First-principles data

Ga4SbAs3 (space group P-43m, #215)
functional: r2SCAN+rVV10
lowest zone-center optical phonon frequency: 71 cm^-1
max. Gamma-point phonon frequency (incl. LO/TO splitting): 273 cm^-1
highest principal value of the static permittivity tensor ε(0): 14.8

RhSn3 (space group Cmce, #64), spin-orbit: if heavy
functional: Eliashberg theory (on r2SCAN's linear response, with PBEsol's spin-orbit correction)
r2SCAN superconducting coherence length in the clean limit, including any spin-orbit correction: 3105 nm
r2SCAN λ⟨ω²⟩ with spin-orbit correction where applied: 64 meV²

wurtzite LiCl
functional: r²SCAN
volume per atom: 20.4 Å³ per atom
experiment: LiCl (Fm-3m): volume 17.00 Å³/atom (diffraction)

Ti4SiP3 (space group P-6m2, #187)
functional: PBEsol
rigidity modulus: 57 GPa
Young modulus: 152 GPa